- hexagonal MnPtGa: vdW-DF2 spin moment of Mn 3.76 μB
- delafossite PdCrO$_2$: HSE06 lattice constant a 2.937 Å, lattice constant c 17.960 Å; vs observed: a = 2.923, c = 18.093 Å (delafossite, 300 K, hexagonal setting, synchrotron X-ray powder diffraction)
- hcp Mg: BEEF-vdW bulk modulus 35 GPa; vs observed: bulk modulus = 35.6 GPa (isothermal)
- MgFe2O4 (space group Imma): HSE06+D3 (remark: D3 may have made this false) highest phonon at Γ with LO-TO splitting 754 cm⁻¹
- W: PBEsol isotropic shear modulus 159 GPa, isotropic Young's modulus 410 GPa, isotropic Poisson's ratio 0.290, elastic constant C11 554 GPa, elastic constant C12 212 GPa, elastic constant C13 212 GPa; vs observed: shear modulus = 160 GPa (298 K, annealed), Young's modulus = 400 GPa (bcc), Poisson's ratio = 0.27 (298 K, typical handbook value, wrought metal), C11 = 523.27 GPa (bcc, single crystal, 300 K, adiabatic), C12 = 198 GPa (bcc, single crystal, 298 K)
- Ca$_{12}$Al$_{14}$O$_{33}$ (space group I-4): BLYP (remark: the highest polar mode's) TO phonon at Γ 881 cm⁻¹
- zinc-blende AlP (space group F-43m): BLYP calculated band gap 1.93 eV; vs observed: band gap = 2.45 eV (300 K)
- cadmoselite (CdSe): PBE+D3 electronic permittivity 7.54; vs observed: electronic permittivity = 6.35 (wurtzite)